Calculated properties

At the DFT-LDA level, ZnBeSeTe (space group R3m) (+1% axial strain in the [0001] direction) shows a calculated minimum direct band gap of 1.345 eV. Experimentally, unstrained SiC (3C, F-43m) has a smallest direct gap of 6.0 eV (298 K). At the DFT (PBEsol) level, β-SiC (shear strain of +5.4% between the [001] and [110] directions) shows a calculated minimum direct band gap of 4.011 eV. As measured, unstrained ZnSe0.5Te0.5 (alloy, F-43m) has a band gap of 2.3 eV. At the PBE0 level, ordered ZnSe0.5Te0.5 (space group P-4m2) (+1% axial strain in the [001] direction) shows a calculated minimum direct band gap of 2.373 eV. At the DFT-LDA level, InSc2N3 (space group I4/mmm) (-0.75% (001) biaxial strain) shows a calculated minimum direct band gap of 0.415 eV. When unstrained SrS (NaCl structure, Fm-3m) is measured, the smallest direct gap is 4.83 eV (2 K, at X). According to GW (G₀W₀@PBE), rock-salt SrS (space group Fm-3m) (+2.4% uniaxial strain along [111], other dimensions held) has a calculated minimum direct band gap of 4.423 eV. Measurements on TaKO3 (Pm-3m) at ambient pressure find a smallest direct gap of 4.35 eV (single crystal, spectroscopic ellipsometry). According to DFT-LDA, cubic perovskite TaKO3 (at p = 2 GPa) has a calculated minimum direct band gap of 2.745 eV. As measured, In0.5Ga0.5N (alloy, wurtzite, P63mc) has a band gap of 1.75 eV (film, 295 K, optical absorption). According to PBE+D3(BJ), GaInN2 (space group R3m) has a calculated minimum direct band gap of 0.150 eV. As measured, Ga2O3 (α (corundum), R-3c) at ambient pressure has a smallest direct gap of 5.3 eV. According to HSE06@PBE, α-Ga2O3 (at p = 3 GPa) has a calculated minimum direct band gap of 4.778 eV. At the GW (G₀W₀@PBEsol) level, GaYScN3 (space group P3m1) shows a calculated minimum direct band gap of 2.638 eV. Measurements on PbF2 (Fm-3m) find a band gap of 5.0 eV (CaF2 type, approximate). At the RPBE level, PbF2 (space group Fm-3m) shows a calculated minimum direct band gap of 4.582 eV. At the DFT (r2SCAN) level, AlGa2P2Sb (space group I-4m2) shows a calculated minimum direct band gap of 0.924 eV. At the HSE06@PBE level, cubic CsO4Cl (space group F-43m) shows a calculated minimum direct band gap of 7.481 eV.